First-principles data

formula; symmetry; lab value; theory; result
Sr5(PO4)3Br; P63/m; -; DFT (r2SCAN); "density 4.28 g/cm³; energy above competing phases -17 meV/atom; cohesive energy 5.72 eV/atom"
cesium lead iodide; Fddd; CsPbI3 (Pnma): volume 44.51 Å³/atom (295 K, diffraction); r2SCAN+rVV10; volume 50.4 Å³/atom